{"formula": "Ge1 Si2 Sn1", "sg": "Pmm2, orthorhombic", "xc": "DFT (PBE)", "cell parameter a [Å]": 4.095, "b-axis length [Å]": 4.122, "unit-cell edge length c [Å]": 5.859, "ρ [g/cm³]": 4.156, "mean nearest-neighbour (NN) spacing [Å]": 2.474, "minimum first-shell coordination distance d_min of Ge [Å]": 2.461}
{"formula": "Cl2 Cu1 Li1", "sg": "R3̄m, rhombohedral", "xc": "r2SCAN meta-GGA", "cell parameter a [Å]": 3.628, "unit-cell edge length c [Å]": 17.50, "ρ [g/cm³]": 3.530, "mean nearest-neighbour (NN) spacing [Å]": 2.548, "minimum first-shell coordination distance d_min of Cl [Å]": 2.543, "longest Cl–neighbour distance in the first coordination sphere [Å]": 2.562}
{"formula": "Co4 Fe5 Ni1", "sg": "R3̄m, rhombohedral", "xc": "DFT (PBEsol)", "cell parameter a [Å]": 3.958, "unit-cell edge length c [Å]": 24.22, "ρ [g/cm³]": 8.697, "mean nearest-neighbour (NN) spacing [Å]": 2.409, "minimum first-shell coordination distance d_min of Ni [Å]": 2.430, "longest Ni–neighbour distance in the first coordination sphere [Å]": 2.436}
{"formula": "PtTe2", "sg": "P-3m1", "xc": "PBE+D3(BJ)", "cell parameter a [Å]": 4.051, "unit-cell edge length c [Å]": 5.086, "ρ [g/cm³]": 10.35, "mean nearest-neighbour (NN) spacing [Å]": 2.705, "experiment": "a = 4.02, c = 5.22 Å (CdI2 type), density = 10.16 g/cm³ (moncheite)"}
{"formula": "F4 Mn1 Ni1", "sg": "Cmmm, orthorhombic", "xc": "DFT (PBEsol)", "cell parameter a [Å]": 6.697, "b-axis length [Å]": 6.748, "unit-cell edge length c [Å]": 3.157, "ρ [g/cm³]": 4.414, "mean nearest-neighbour (NN) spacing [Å]": 2.022, "minimum first-shell coordination distance d_min of Ni [Å]": 2.000}
{"formula": "Hg2STe", "sg": "R3m", "xc": "DFT-LDA", "cell parameter a [Å]": 4.328, "unit-cell edge length c [Å]": 21.31, "ρ [g/cm³]": 8.081, "mean nearest-neighbour (NN) spacing [Å]": 2.585, "minimum first-shell coordination distance d_min of Hg [Å]": 2.502, "longest Hg–neighbour distance in the first coordination sphere [Å]": 2.776}
{"formula": "Si4 Ta1 Ti2 Zr1", "sg": "Pmm2, orthorhombic", "case": "under 3 GPa", "xc": "DFT (PBEsol)", "cell parameter a [Å]": 3.619, "b-axis length [Å]": 7.527, "unit-cell edge length c [Å]": 4.419, "ρ [g/cm³]": 6.625, "mean nearest-neighbour (NN) spacing [Å]": 2.581, "minimum first-shell coordination distance d_min of Ta [Å]": 2.663}
{"formula": "Al2 Dy1 La1 O6", "sg": "R32, rhombohedral", "xc": "DFT (PBEsol)", "cell parameter a [Å]": 5.311, "unit-cell edge length c [Å]": 12.86, "ρ [g/cm³]": 7.157, "mean nearest-neighbour (NN) spacing [Å]": 1.985}
{"formula": "Ba1 O6 Sn1 Zr2", "sg": "Pmm2, orthorhombic", "case": "ε_biax = -3.6% in the (010) plane", "xc": "DFT (PBE)", "cell parameter a [Å]": 4.048, "b-axis length [Å]": 8.644, "unit-cell edge length c [Å]": 4.124, "ρ [g/cm³]": 6.152, "mean nearest-neighbour (NN) spacing [Å]": 2.157, "minimum first-shell coordination distance d_min of Sn [Å]": 2.363}
{"formula": "Cd1 Te1", "xc": "r2SCAN meta-GGA", "cell parameter a [Å]": 6.558, "ρ [g/cm³]": 5.652, "mean nearest-neighbour (NN) spacing [Å]": 2.840, "experiment": "a = 6.481 Å, density = 5.849 g/cm³"}
{"formula": "cubic BaTiO₃", "case": "ε_biax = +2% in the (111) plane", "xc": "DFT (PBE)", "cell parameter a [Å]": 4.070, "ρ [g/cm³]": 5.745, "mean nearest-neighbour (NN) spacing [Å]": 2.198, "minimum first-shell coordination distance d_min of Ti [Å]": 2.035, "longest Ti–neighbour distance in the first coordination sphere [Å]": 2.035, "strain along the (111) plane normal [%]": -0.975, "experiment": "unstrained BaTiO3 (cubic perovskite, Pm-3m): a = 4.018 Å (above 120 C); unstrained BaTiO3 (cubic, Pm-3m): density = 6.02 g/cm³"}
{"formula": "As1 Ga4 P3", "sg": "Amm2, orthorhombic", "xc": "DFT (PBEsol)", "cell parameter a [Å]": 3.886, "b-axis length [Å]": 7.769, "unit-cell edge length c [Å]": 10.98, "ρ [g/cm³]": 4.477, "mean nearest-neighbour (NN) spacing [Å]": 2.365}
{"formula": "Al1 Ga1 In2 O6", "sg": "Cm, monoclinic", "case": "ε_[010] = +1.6%, uniaxial", "xc": "DFT (PBE)", "cell parameter a [Å]": 12.51, "b-axis length [Å]": 3.290, "unit-cell edge length c [Å]": 6.031, "ρ [g/cm³]": 5.709, "mean nearest-neighbour (NN) spacing [Å]": 1.931, "minimum first-shell coordination distance d_min of O [Å]": 1.802}
{"formula": "O2 Sn1 Zn1", "sg": "Pm, monoclinic", "xc": "r2SCAN meta-GGA", "cell parameter a [Å]": 4.831, "b-axis length [Å]": 3.407, "unit-cell edge length c [Å]": 11.02, "ρ [g/cm³]": 5.938, "mean nearest-neighbour (NN) spacing [Å]": 2.056, "cell angle beta (conventional cell) [deg]": 91.71}
{"formula": "Mo1 Ru11", "sg": "R32, rhombohedral", "xc": "DFT (PBE)", "cell parameter a [Å]": 4.728, "unit-cell edge length c [Å]": 25.86, "ρ [g/cm³]": 12.02, "mean nearest-neighbour (NN) spacing [Å]": 2.653, "minimum first-shell coordination distance d_min of Ru [Å]": 2.644, "longest Ru–neighbour distance in the first coordination sphere [Å]": 2.735}
{"formula": "Co1 Ni2 Ru1 Si8", "sg": "Cmmm, orthorhombic", "xc": "DFT (PBE)", "cell parameter a [Å]": 7.771, "b-axis length [Å]": 10.97, "unit-cell edge length c [Å]": 3.842, "ρ [g/cm³]": 5.091, "mean nearest-neighbour (NN) spacing [Å]": 2.341, "minimum first-shell coordination distance d_min of Si [Å]": 2.327}